Simulation summary

Task: estimate the r2SCAN result for Ni₆Zn (space group R-3).
Answer: average volume per atom 10.8 A^3/atom

Q: What does r2SCAN give for Fe₅AlS₈ (space group P3m1)?
A: The average volume per atom is 19.8 A^3/atom.

Task: estimate the r2SCAN result for Cs₃NaPd₂C₄ (space group Cm).
Answer: average volume per atom 27.2 A^3/atom

Q: What does r2SCAN give for NbZn₂Al (space group P4/mmm)?
A: The average volume per atom is 15.0 A^3/atom.

Task: estimate the r2SCAN result for FeIr (space group P4/mmm).
Answer: average volume per atom 13.3 A^3/atom

Task: estimate the r2SCAN result for SnTa2O6 (space group P-31m).
Answer: average volume per atom 14.1 A^3/atom
Measurements on SnTa2O6 (Cc) find a volume of 12.85 Å³/atom (diffraction).

Q: What does r2SCAN+U give for Na2TiMoO6 (space group R3)?
A: The average volume per atom is 11.3 A^3/atom.

Task: estimate the r2SCAN result for Cu₂GeO₃ (space group P-1).
Answer: average volume per atom 12.1 A^3/atom

Task: estimate the r2SCAN+rVV10 result for BeIrSbTe₂ (space group Pca2₁).
Answer: average volume per atom 22.0 A^3/atom

Q: What does HSE06 give for CeHfSbO₆ (space group P-31c)?
A: The average volume per atom is 14.2 A^3/atom.

Q: What does r2SCAN give for Ca2Pd6Al (space group Fm-3m)?
A: The average volume per atom is 17.9 A^3/atom.

Task: estimate the r2SCAN result for Hf₂B₂N (space group R-3m).
Answer: average volume per atom 10.6 A^3/atom

Q: What does r2SCAN give for orthorhombic SrSnO₃ (space group Pnma)?
A: The average volume per atom is 13.2 A^3/atom.
Experimentally, it has a volume of 13.07 Å³/atom (diffraction).

Q: What does r2SCAN+rVV10 give for Ni2TeS3 (space group P21)?
A: The average volume per atom is 17.1 A^3/atom.

Q: What does r2SCAN+rVV10 give for Cu2GeTe2Se (space group Imm2)?
A: The average volume per atom is 24.6 A^3/atom.

Task: estimate the r2SCAN+U result for K5CaNi6O12 (space group P1).
Answer: average volume per atom 14.5 A^3/atom

Q: What does HSE06 give for CuAu-type CuGaSe₂?
A: The average volume per atom is 22.1 A^3/atom.
In the lab, CuGaSe2 (I-42d) shows a volume of 21.76 Å³/atom (293 K, diffraction).

Q: What does HSE06 give for CdAlAsSe (space group R3m)?
A: The average volume per atom is 25.5 A^3/atom.

Task: estimate the r2SCAN+rVV10 result for Sn₂Sb (space group P-3m1).
Answer: average volume per atom 28.6 A^3/atom

Task: estimate the r2SCAN+U result for Ba₃Ti₃O₈ (space group P-1).
Answer: average volume per atom 14.2 A^3/atom

Q: What does r2SCAN give for BiScS₃ (space group R3m)?
A: The average volume per atom is 24.5 A^3/atom.

Task: estimate the HSE06 result for LiAg₂SbO₄ (space group P2/m).
Answer: average volume per atom 13.0 A^3/atom

Q: What does r2SCAN give for In2GeTe3 (space group Immm)?
A: The average volume per atom is 29.0 A^3/atom.

Task: estimate the r2SCAN result for Nb₁₅Si₄N₂₁ (space group P3m1).
Answer: average volume per atom 10.8 A^3/atom